At the PET-OMat-S (machine-learned potential) level, InGaAlP3 (Pmm2) shows a bulk modulus of 72 GPa.

At the PBE+D3 level, Pb3Ge8C (Pm) (on the lattice of Sn3Ge8C) shows a density of states within about 0.4 eV of the Fermi level of 0.220 states/eV per atom.

At the PW91 level, Fe2Co3Au3 intermetallic (No. 47) (at p = 4 GPa) shows a density of states within about 0.2 eV of the Fermi level of 0.801 states/eV per atom, a spin polarisation near the Fermi level of -65.02 % and a largest spin moment on one atom of 2.992 μB.

According to r2SCAN meta-GGA, the yttrium lutetium oxide YLuO3 (No. 167) has a lowest optical phonon at the zone centre (negative if imaginary) of -196.3 cm⁻¹.

In the lab, unstrained Fe3Al (ordered bcc, Fm-3m) shows an ordered moment of 2.14 μB (for Fe, Fe site with eight Fe neighbours). According to r2SCAN meta-GGA, Fe3Al (Fm-3m) (on the lattice of Fe3Ga) has a density of states within about 0.2 eV of the Fermi level of 0.955 states/eV per atom, a mean Fermi velocity of 3.026 10⁵ m/s, a spin polarisation near the Fermi level of -64.93 % and a largest spin moment on one atom of 2.615 μB.

At the DFT-LDA level, ordered GeS0.25Se0.75 (No. 6) (under uniaxial strain of -1% in the [001] direction) (remark: doubtful) shows a hole mass (harmonic mean over directions) of 0.444 m_e.

When unstrained BaCu2SnSe4 (Ama2) is measured, the volume is 26.37 Å³/atom (298 K, diffraction). According to DFT (PBE), barium copper tin selenide (No. 40) (biaxial ε∥ = -0.8%, (100) plane) has a volume of 27.2 Å³ per atom.

At the vdW-DF-C09 level, SiGeC2 (P-6m2) shows a theoretical band gap of 1.16 eV.